Formula	Symmetry	System	Functional	Remark	Result	experimental value
Sr5CaO6	C2/m	(010) in-plane biaxial strain of -2%	v2-sregTM	-	computed smallest direct gap 3.312 eV	-
Ba2MgMoO6	Fm-3m	-	HSE06	-	onset of strong absorption (10 per μm) 4.221 eV; reflectance at 589 nm 14.04 %; refractive index at 589 nm 2.198; extinction coefficient at 589 nm 0.000; refractive index at 193 nm 1.263; extinction coefficient at 193 nm 0.748	-
Pb4H6Cl10Si4	P-1	-	HSE06+D3	-	computed band gap 3.14 eV	-
Na2PdSe2	Cmc21	-	rev-vdW-DF2	-	computed band gap 0.67 eV	-
Li2InGaTe4	I-42m	-	HSE06	-	computed smallest direct gap 1.579 eV	-
zirconium disulfide (ZrS2)	-	ultrathin sheet	LDA	-	lowest optical phonon at the zone centre (negative if imaginary) 162.7 cm⁻¹	-
GeSb4S7	P-3m1	(0001) in-plane biaxial strain of +1.5%, no out-of-plane cell relaxation	GLLB-SC	-	mean electron effective mass 0.26 electron masses	-
Mn2Fe2Ge2N	C2/m	-	PBEsol+DMFT	-	computed band gap 0.00 eV	-
SnPb7Se4Te4	Pm	-	rev-vdW-DF2	-	computed smallest direct gap 0.356 eV	-
Hf4ZrSTe9	Cm	-	r²SCAN+rVV10	-	density of states within about 0.4 eV of the Fermi level 0.204 states/eV per atom	-
Cr3Si	Pm-3n	+3% biaxial strain in the (001) plane	HSE06	-	density of states within about 0.2 eV of the Fermi level 0.442 states/eV per atom	-
vanadium (V)	Im-3m	ε = +2.25% along [111], all other strain components zero	HSE06	-	computed band gap 0.00 eV	unstrained V (Im-3m): band gap = 0 eV (a metal, no gap)
C28H26Ge2	P-1	-	GLLB-SC	doubtful	hole mass (harmonic mean over directions) 5.232 m_e	-
AlB2N3	Cm	at a pressure of 1.5 GPa	r²SCAN+rVV10	-	lattice constant a 12.76 Å; lattice constant b 2.624 Å; lattice constant c 7.362 Å; density 2.800 g/cm³; mean distance to the nearest neighbour 1.503 Å; shortest distance from Al to its first shell of neighbours 1.757 Å	-
BeMg2Te3	Cmc21	-	HSE06+BSE	-	median energy of the optical transitions 4.719 eV	-
CoNiIn12	I4/mmm	(110) in-plane biaxial strain of -1.5%	r²SCAN	doubtful	energy relative to the unstrained cell 3.725 meV/atom	-
NbWMoSe6	P3m1	-	r²SCAN	-	density of states within about 0.2 eV of the Fermi level 0.305 states/eV per atom	-
RuFe3Al4	P4/mmm	-	GGA-PBEsol	-	computed band gap 0.00 eV	-
BaPd2AsSb	I4/mmm	+2.25% shear strain between [001] and [110]	r²SCAN	-	mean distance to the nearest neighbour 2.801 Å; shortest distance from Sb to its first shell of neighbours 2.751 Å; longest distance from Sb to its first shell of neighbours 2.986 Å	-
Bi2AlS4I	C2/m	-	HLE17	doubtful	mean electron effective mass 0.48 electron masses	-
Mg2RuCu	P4/mmm	(110) in-plane biaxial strain of +2%	PET-OMat-S (machine-learned potential)	-	volume 15.5 Å³ per atom	-
TiNb5NiPt	Pmm2	(100) in-plane biaxial strain of +0.75%	HSE06	-	volume 16.6 Å³ per atom	-
orthorhombic BaSi2	Pnma	at 6 GPa	PET-OMat-S (machine-learned potential)	-	volume 25.4 Å³ per atom	BaSi2 (Pnma) at ambient pressure: volume = 29.03 Å³/atom (diffraction)
FePd4Ni4	C2/m	+2% biaxial strain in the (100) plane, other dimensions held	r²SCAN	-	density of states within about 0.2 eV of the Fermi level 0.908 states/eV per atom; spin polarisation near the Fermi level -76.05 %; largest spin moment on one atom 3.499 μB; energy relative to the unstrained cell 13.27 meV/atom; mean in-plane stress, positive in tension 7.862 GPa	-
Cs2InH4F	P4/mmm	-	mTASK	-	hole mass (harmonic mean over directions) 1.513 m_e	-
Mg3Pd4Pb2	P-3m1	-	HSEsol	-	density of states within about 0.2 eV of the Fermi level 0.235 states/eV per atom	-
Cr2VNb2N5	P-1	ordered P-1 structure	HISS	-	net magnetic moment 0.70 μB per atom	-
MgGeP2	I-42d	+1% biaxial strain in the (001) plane	SCAN	-	volume 22.1 Å³ per atom	-
Rb2PdF3I	Amm2	-	SevenNet-l3i5 (machine-learned potential)	-	formation energy -1.90 eV per atom	-
rock-salt strontium oxide	Fm-3m	-	r²SCAN	-	lattice constant a 5.170 Å; density 4.982 g/cm³; mean distance to the nearest neighbour 2.585 Å	a = 5.15 Å (rock salt), density = 5.1 g/cm³ (rock-salt)
CdI2-type germanium disulfide	-	-	LDA	doubtful: it includes the strain energy of another functional's geometry	energy relative to the P3121 structure -31.04 meV/atom	-
CdSiSbAs	I212121	-	GGA-PBEsol	doubtful: the gap is so narrow that the bands may be crossed or inverted	computed smallest direct gap 0.110 eV	-